Simulation summary

r²SCAN gives tetragonal IrPtSnP (I4mm) a mean atomic volume of 21.0 A^3/atom.
r²SCAN predicts that SrZnO2 (Pnma) has a mean atomic volume of 13.8 A^3/atom. In the lab, it shows a volume of 13.90 Å³/atom (diffraction).